Calculated properties

| Compound | Space group | Case | experiment | Functional | Remark | Result |
|---|---|---|---|---|---|---|
| Ni1 O3 Ti1 | R32 | -1.5% (0001) biaxial strain | unstrained Ni1 O3 Ti1 (R-3): volume = 10.08 Å³/atom (diffraction) | rigid-ion Morse (force field) | not the ground state | V/N 10.0 Å³/atom |
| Co1 Mn1 Ti6 | I4/mmm | under 4.5 GPa | - | DFT-r2SCAN | - | length of lattice vector a 4.176 Å; unit-cell parameter c 13.37 Å; density 5.712 g/cm^3; mean nearest-neighbour (NN) spacing 2.606 Å; shortest Mn–X distance (X in the first shell) 2.544 Å; maximum first-shell Mn–neighbour separation r_max 2.544 Å |
| Ce2 Li1 O6 Ru1 | C2/m | - | - | DFT-HSE06 | - | max. atomic spin moment m_s 0.919 μ_B |
| FeNi3Si2 | P-6m2 | - | - | PBEsol+DMFT | - | largest long-lived d-shell local moment in the paramagnetic state 0.785 μ_B; instantaneous d-shell moment (maximum over sites) 1.808 μ_B; quasiparticle mass enhancement 1.795 |
| Al1 B2 In1 N4 | P3m1 | - | - | TASK | - | conduction-band effective mass 0.51 m_0 |
| C2 Si1 Ta1 | Pmm2 | - | - | MACE-MPA-0 (machine-learned potential) | - | V/N 11.4 Å³/atom |
| Rh5Pd | P-3m1 | - | - | LAK | - | N(E) within ~0.2 eV of E_F 1.391 states/eV per atom |
| alpha-Sr2VO4 | I4/mmm | -0.5% biaxial strain in the (100) plane | - | DFT-PBEsol | - | N(E) within ~0.2 eV of E_F 0.330 states/eV per atom; spin polarization ratio near the Fermi energy 82.99 %; max. atomic spin moment m_s 0.747 μ_B; energy difference ΔE with respect to the unstrained lattice 0.719 meV/atom; average in-plane stress (σ_xx + σ_yy)/2 (tensile > 0) -1.470 GPa |
| W4S2Se5Te | P3m1 | - | - | GFN1-xTB (tight binding) | doubtful | m_h* (harmonic average over directions) 0.780 m_0 |
| Fe3Co | Immm | - | - | MEAM (force field) | - | bulk modulus B_0 196 GPa |
| Fe1 Pd9 Ti2 | P4/mmm | - | - | PBEsol+DMFT | - | largest long-lived d-shell local moment in the paramagnetic state 3.042 μ_B; instantaneous d-shell moment (maximum over sites) 3.141 μ_B |
| Be1 Cd1 O4 Si1 | I-4 | - | - | SevenNet-0+D3(BJ) (machine-learned potential) | - | elastic stiffness c44 58.84 GPa; ν_H 0.290; polycrystalline longitudinal elastic wave velocity v_l 6.244 km s⁻¹; polycrystalline transverse sound velocity 3.396 km s⁻¹; θ_D from elastic constants 501.4 K |
| Li3TaO4 | Pm | - | Li3TaO4 (alloy, Fm-3m): band gap = 4.65 eV | DFT-HSE06 | - | computed VBM–CBM gap 2.02 eV |
| Co5 Cu1 Ti6 | Cmmm | +2% (100) biaxial strain | - | EAM (force field) | - | energy difference ΔE with respect to the unstrained lattice 7.622 meV/atom; average in-plane stress (σ_xx + σ_yy)/2 (tensile > 0) 4.091 GPa |
| La2 O5 Si1 | C2/c | - | - | PET-OMat-S (machine-learned potential) | - | V/N 16.7 Å³/atom |
| C18H12N2S2 | P-1 | - | - | DFT (LDA) | doubtful: it includes the strain energy of another functional's geometry | formation energy per atom -0.01 eV atom⁻¹ |
| Cs3PO2S2 | Imm2 | - | - | vdW-DF3-opt1 | - | m_h* (harmonic average over directions) 1.479 m_0 |
| C₆H₁₄Te₅ | C2 | under 3 GPa | - | HSE06+BSE | - | electron–hole binding energy of the lowest direct excitonic state 0.584 eV; energy of the first bright exciton 2.464 eV |
| Pt2Ag3 | R-3m | - | - | MS-B86bl | - | N(E) within ~0.2 eV of E_F 0.379 states/eV per atom |
| Cd3 Se5 Te1 Zn3 | P3m1 | - | - | DFT-r2SCAN | - | length of lattice vector a 4.214 Å; unit-cell parameter c 20.87 Å; density 5.461 g/cm^3; mean nearest-neighbour (NN) spacing 2.533 Å |
| Mo2ZnN | P63/mmc | - | - | DFT-PBEsol | - | formation energy per atom -0.20 eV atom⁻¹ |
| Al4 Co2 Ni1 Ru1 | P4/mmm | -1.2% (100) biaxial strain | - | DFT-r2SCAN | doubtful | V/N 11.9 Å³/atom |
| B1 Be2 H2 K1 O3 | R32 | at the lattice parameters of KBe₂BO₃F₂ | - | SCAN | - | computed direct band gap 5.458 eV |
| 2H-NbSe₂ | - | - | - | HSE06+D3(BJ) | - | ν_H 0.282 |
| Hf1 Nb3 O8 | R-3m | +2% biaxial (0001) strain at constant perpendicular cell length | - | DFT-r2SCAN | - | mean nearest-neighbour (NN) spacing 2.138 Å; shortest Hf–X distance (X in the first shell) 2.182 Å; maximum first-shell Hf–neighbour separation r_max 2.231 Å |
| ordered ScAs₀.₇₅P₀.₂₅ | Pm-3m | - | - | DFT-PBEsol | - | lowest zone-center optical phonon frequency (negative if imaginary) 110.2 cm-1 |
| C₁₄H₁₂O₈S₄ | P-1 | +1% [001] uniaxial strain | - | r2SCAN+D3(BJ) | - | m_h* (harmonic average over directions) 2.195 m_0 |
| Au2CuSbS4 | I-42m | on the lattice of Ag2CuSbS4 | - | DFT-HSE06 | - | N(E) within ~0.2 eV of E_F 0.041 states/eV per atom |
| C16H10ZnN4O2 | P-1 | - | - | HSE06+D3 | - | length of lattice vector a 3.878 Å; b lattice parameter 8.404 Å; unit-cell parameter c 10.43 Å; density 1.786 g/cm^3; mean nearest-neighbour (NN) spacing 1.195 Å; shortest H–X distance (X in the first shell) 1.081 Å |
| H8 Hf1 Sn2 | C2/m | - | - | rev-vdW-DF2 | - | computed VBM–CBM gap 0.00 eV |
| Pd1 Sn6 | P4/mmm | - | - | DFT-PBEsol | - | V/N 24.8 Å³/atom |
| Cd3Hg2STe4 | R3m | - | - | DFT-r2SCAN | - | V/N 33.3 Å³/atom |